[MACE-MPA-0 (machine-learned potential)] HgZn3S3Se (space group P3m1) (remark: without LO-TO splitting): highest zone-center phonon frequency = 308 cm-1
[GFN1-xTB (tight binding)] wurtzite InN, -1.5% strain along [0001], no Poisson relaxation (remark: without LO-TO splitting): highest zone-center phonon frequency = 439 cm-1; vs experiment: InN (F-43m): highest zone-centre phonon 457 cm⁻¹ (film, Raman scattering)
[LDA] ordered Si0.5Ge0.5 (space group P-6m2), ε_biax = -0.5% in the (10-10) plane (remark: without LO-TO splitting): highest zone-center phonon frequency = 479 cm-1; vs experiment: Si0.5Ge0.5 (diamond-type random alloy, Fd-3m): highest zone-centre phonon 490 cm⁻¹ (film, 300 K, Raman scattering)
[PBE] rock-salt LaAs, ε_biax = +1.5% in the (001) plane (remark: without LO-TO splitting): highest zone-center phonon frequency = 130 cm-1
[MACE-MPA-0 (machine-learned potential)] CoAl3 (space group R-3m) (remark: without LO-TO splitting): highest zone-center phonon frequency = 274 cm-1
[PBE] hexagonal-diamond Ge (space group P63/mmc), +3% shear strain between [1-100] and [0001] (remark: without LO-TO splitting): highest zone-center phonon frequency = 282 cm-1; vs experiment: unstrained Ge (4-layer polytype, P63/mmc): highest zone-centre phonon 299 cm⁻¹ (powder, Raman)
[PBEsol] CdHgS2 (space group P-4m2), -2.25% biaxial strain in the (001) plane, other dimensions held (remark: without LO-TO splitting): highest zone-center phonon frequency = 300 cm-1
[PBEsol] GaAl2N3 (space group P-3m1), +3.6% biaxial strain in the (10-10) plane, other dimensions held (remark: without LO-TO splitting): highest zone-center phonon frequency = 698 cm-1